Computed values

## In2Ga3AsSb4 (Imm2), (100) surface, 6.6 Å film
HSE03 results
remark: doubtful: it includes the strain energy of another functional's geometry
surface energy: 0.49 J/m2

## FeCoPd4 (P4/mmm, no. 123)
r2SCAN results
density of states within about 0.2 eV of the Fermi level: 0.627 states/eV per atom
spin polarisation near the Fermi level: -60.42 %
largest spin moment on one atom: 3.290 μB

## AgAl (P4/nmm, no. 129)
PBEsol results
volume: 16.3 Å³/atom
measured: AgAl (R-3m): volume 17.18 Å³/atom (diffraction)

## Ba2MgAu, film with its surfaces parallel to the (110) planes, roughly 8 angstroms thick, using the ordered phase's crystallographic axes
PBEsol results
density of states within about 0.2 eV of the Fermi level: 1.113 states/eV per atom

## NbMo8 (I4/mmm, no. 139), (110) facet, 20.0 Å thick film
r2SCAN+D3(BJ) results
density of states within about 0.2 eV of the Fermi level: 0.639 states/eV per atom

## B2 VRu, substitutional Hf on the Ru site (Hf_Ru), x_Hf = 12.5%
PBEsol results
density of states within about 0.4 eV of the Fermi level: 1.287 states/eV per atom

## Zr2Te (C2/m, no. 12), (100) facet, 15.2 Å thick film
r2SCAN+D3(BJ) results
surface energy: 1.10 J/m2

## SrCa5S6 (C2/m), Se substituting for S (site 1 of 2), 1 in 18
r2SCAN+D3(BJ) results
substitution energy: 0.47 eV

## Hf2ZrTiO8 (Pm, no. 6), substitutional N on the O site (NO) (site 7 of 8), x_N = 6.25%
mBJ results
net spin moment of the cell: 1 μB
largest spin moment on one atom: 0.565 μB

## ZnBi2O6 (P-31m, no. 162), (11-20) facet, 10.9 Å thick film
HSE06 results
ionization potential: 8.86 eV

## Ti4AuZn (P4/mmm), Zr substituting for Ti (next to 8 Ti and 4 Zn), 1 in 16
rVV10 results
remark: doubtful: it includes the strain energy of another functional's geometry
substitution energy: 0.14 eV

## Mg5NiO6 (C2/m, no. 12)
r2SCAN results
largest spin moment on one atom: 1.642 μB

## LaTaN2O (Pmc2_1, no. 26), neutral missing N atom (VN) (5-fold site), 40-atom cell, chemical potentials of the pure elements
r2SCAN results
formation energy: 3.80 eV

## Cs4RuO4 (I4/m, no. 87), (100) facet, 17.0 Å thick film
WC results
remark: not the ground state
electron affinity: 0.44 eV

## Sr2GeNAs (P2_1/m, no. 11), (010) facet, 3.9 Å thick film
mBEEF results
ionization potential: 3.81 eV

## Ca2Au3Ga4Al (C222), In substituting for Ga (site 2 of 3), 1 in 12
r2SCAN+SOC results
density of states within about 0.4 eV of the Fermi level: 0.388 states/eV per atom

## Al3Pt2 (P-3m1)
PBEsol results
density of states within about 0.4 eV of the Fermi level: 0.194 states/eV per atom

## MgVI4, sheet
HSEsol results
calculated widest gap near the Fermi level: 3.420 eV
calculated gap between filled and empty levels: 3.420 eV
largest spin moment on one atom: 2.684 μB

## H2NiC2N4 (Pnnm, no. 58), substitutional Ga on the Ni site (GaNi), substitution level 1/4
TPSS results
net spin moment of the cell: 5 μB
largest spin moment on one atom: 1.407 μB

## VNbO4 (C2/m, no. 12), (110) facet, 11.0 Å thick film
r2SCAN results
calculated band gap: 0.67 eV

## MgAuZn2 (I4/mmm)
HISS results
density of states within about 0.4 eV of the Fermi level: 0.188 states/eV per atom

## InGaTe3 (P2_1/c, no. 14), (001) facet, 5.5 Å thick film
HSE06 results
ionization potential: 5.91 eV

## Bi5SbS4Te5 (Cm), sheet, 2 layers
HISS+SOC results
electron affinity: 5.52 eV

## GdNbO4 (P2/c), (001) surface, 10.6 Å film
HSE06 results
calculated band gap: 5.07 eV
measured: GdNbO4 (C2/c): optical gap 4.93 eV (from a fit that allows for excitons, at an unstated temperature, by diffuse reflectance, on a powder)